First-principles data

1. Tl2Te in C2/c: SCAN V/N 34.1 A^3/atom [measured: volume 32.68 Å³/atom (293 K, diffraction)]
2. BaAl4Se7 in Pc: r2SCAN-L V/N 26.6 A^3/atom [measured: volume 25.32 Å³/atom (93 K, diffraction)]
3. alpha-lithium metaborate: r2SCAN+rVV10 V/N 8.9 A^3/atom [measured: volume 9.26 Å³/atom (diffraction)]
4. AuBe5-type ZrNi5 in F-43m: r2SCAN V/N 12.2 A^3/atom
5. Heusler Pd2TiSn: LDA V/N 15.8 A^3/atom
6. cubic barium metastannate: HSE06+D3 V/N 13.7 A^3/atom [measured: volume 13.87 Å³/atom (diffraction)]
7. high-temperature Ru2Ge3: OFR2 V/N 15.1 A^3/atom [measured: volume 14.76 Å³/atom (diffraction)]
8. K2CuNbS4 in #70: revPBE V/N 29.6 A^3/atom [measured: volume 26.50 Å³/atom (diffraction)]
9. monoclinic gallium sesquiselenide: BLYP V/N 28.4 A^3/atom [measured: volume 24.56 Å³/atom (diffraction)]
10. chalcopyrite copper aluminium ditelluride: PBEsol V/N 26.8 A^3/atom
11. NH4Cl in P-43m: r2SCAN+D3 V/N 9.2 A^3/atom
12. PtHg2 in #123: HSE06 V/N 22.3 A^3/atom [measured: volume 21.33 Å³/atom (diffraction)]
13. orthorhombic BeSiN2 in Pna21: PBE V/N 8.5 A^3/atom [measured: volume 8.36 Å³/atom (diffraction)]
14. orthorhombic strontium metaplumbate in #62: r2SCANh V/N 14.6 A^3/atom [measured: volume 14.54 Å³/atom (diffraction)]
15. Ni3S4 in Fd-3m: r2SCAN+D4 V/N 14.7 A^3/atom [measured: volume 15.10 Å³/atom (diffraction)]
16. double perovskite tricalcium tungstate: vdW-DF3-opt2 V/N 12.8 A^3/atom [measured: volume 12.91 Å³/atom (diffraction)]
17. hcp scandium: LDA V/N 22.5 A^3/atom [measured: volume 24.81 Å³/atom (diffraction)]
18. ZrSi2 (zirconium disilicide) in #63: rVV10 V/N 17.1 A^3/atom [measured: volume 16.79 Å³/atom (diffraction)]
19. CsYZnSe3 in #63: vdW-DF3-opt2 V/N 29.4 A^3/atom [measured: volume 29.82 Å³/atom (153 K, diffraction)]
20. calcite-type FeBO3 in R-3c: RPBE V/N 9.5 A^3/atom [measured: volume 8.95 Å³/atom (diffraction)]
21. Bi2O2Se (bismuth oxyselenide) in #139: LDA V/N 17.8 A^3/atom [measured: volume 18.49 Å³/atom (diffraction)]
22. rock-salt uranium(III) nitride: PET-OMat (a learned potential that was trained on PBE), at its own relaxed structure and not DFT's V/N 14.3 A^3/atom [measured: volume 14.56 Å³/atom (diffraction)]
23. Mg2GeSe4 in Pnma: r2SCAN V/N 23.9 A^3/atom
24. farringtonite (magnesium orthophosphate): PBE0 V/N 12.3 A^3/atom [measured: volume 12.24 Å³/atom (296 K, diffraction)]
25. rhombohedral titanous fluoride: rev-vdW-DF2 V/N 15.1 A^3/atom [measured: volume 14.53 Å³/atom (diffraction)]
26. Tl2Hg3S4 in #15: PBE (remark: it relaxed far from the starting structure) V/N 29.7 A^3/atom [measured: volume 25.07 Å³/atom (293 K, diffraction)]
27. LaB4 (lanthanum tetraboride) in #127: PET-OMATPES (a learned potential that was trained on r2SCAN), at its own relaxed structure and not DFT's V/N 11.2 A^3/atom [measured: volume 11.21 Å³/atom (diffraction)]
28. CrCl2 (chromium dichloride) in #58: LDA V/N 19.2 A^3/atom [measured: volume 22.88 Å³/atom (diffraction)]
29. Th7Rh3 in P63mc: r2SCAN+rVV10 V/N 26.8 A^3/atom [measured: volume 27.40 Å³/atom (diffraction)]
30. Zr2InC MAX phase in P63/mmc: r2SCAN0 V/N 18.2 A^3/atom
31. ErAu2 in I4/mmm: SCAN V/N 19.7 A^3/atom [measured: volume 19.94 Å³/atom (diffraction)]
32. cubic gadolinium sesquioxide: r2SCAN+rVV10 V/N 15.6 A^3/atom [measured: volume 15.70 Å³/atom (diffraction)]